TiNbC2 (P4/mmm) by r²SCAN → density of states within about 0.2 eV of the Fermi level 0.305 states/eV per atom, mean Fermi velocity 6.771 10⁵ m/s
BeTaSi (P63/mmc) by WC → density of states within about 0.2 eV of the Fermi level 0.322 states/eV per atom
HfZn3 (I4/mmm), constrained to the HfAl3 lattice by DFT-LDA → density of states within about 0.2 eV of the Fermi level 0.881 states/eV per atom, mean Fermi velocity 4.327 10⁵ m/s
CsCl-type Mg0.5Hg0.5 by r²SCAN → density of states within about 0.2 eV of the Fermi level 0.323 states/eV per atom, mean Fermi velocity 14.83 10⁵ m/s
Ti2InC (P6_3/mmc), -1% isotropic strain within the (0001) plane by GGA-PBEsol → density of states within about 0.2 eV of the Fermi level 0.303 states/eV per atom, energy relative to the unstrained cell 3.299 meV/atom, mean in-plane stress, positive in tension -3.646 GPa
CrB-type NbB (Cmcm), -0.5% uniaxial strain along [010] by GGA-PBEsol → density of states within about 0.2 eV of the Fermi level 0.232 states/eV per atom, mean Fermi velocity 5.928 10⁵ m/s, Drude plasma energy (mean over directions) 4.859 eV, resistivity times mean free path, ρλ (mean over directions) 14.07 10⁻¹⁶ Ω m², energy relative to the unstrained cell 0.447 meV/atom, uniaxial stress, positive in tension -2.590 GPa
AuCu3-type ScIn3 (Pm-3m) by optB88-vdW → density of states within about 0.2 eV of the Fermi level 0.490 states/eV per atom
LiHg (Pm-3m), constrained to the LiAg lattice by DFT-LDA → density of states within about 0.2 eV of the Fermi level 0.250 states/eV per atom, mean Fermi velocity 13.58 10⁵ m/s
δ-titanium hydride by PW91 → density of states within about 0.2 eV of the Fermi level 0.586 states/eV per atom, mean Fermi velocity 1.922 10⁵ m/s
AlB2-type MgB2 (P6/mmm), +1.6% uniaxial strain along [0001], other dimensions held by GGA-PBEsol → density of states within about 0.2 eV of the Fermi level 0.234 states/eV per atom, mean Fermi velocity 8.387 10⁵ m/s, Drude plasma energy (mean over directions) 7.052 eV, Drude plasma energy (in the basal plane) 7.278 eV, Drude plasma energy (along c) 6.576 eV, resistivity times mean free path, ρλ (mean over directions) 9.068 10⁻¹⁶ Ω m²; vs observed: MgB2 (P6/mmm): plasma energy 6.3 eV (roughly, along c, from the spectral weight below 1.7 eV, at room temperature, by ellipsometry and reflectivity, on a single crystal); unstrained MgB2 (P6/mmm): plasma energy 6.3 eV (in the basal plane, 295 K, ellipsometry and reflectivity)
TiWRuIr (P4mm) by GGA-PBEsol → density of states within about 0.2 eV of the Fermi level 0.958 states/eV per atom, mean Fermi velocity 2.823 10⁵ m/s, shear modulus (Hill average) 81.23 GPa, Young's modulus (Hill average) 219.8 GPa, elastic constant C11 337.1 GPa, elastic constant C12 187.8 GPa
NiAs-type PtSb (P6_3/mmc) by PBEsol+SOC → density of states within about 0.2 eV of the Fermi level 0.454 states/eV per atom, mean Fermi velocity 7.047 10⁵ m/s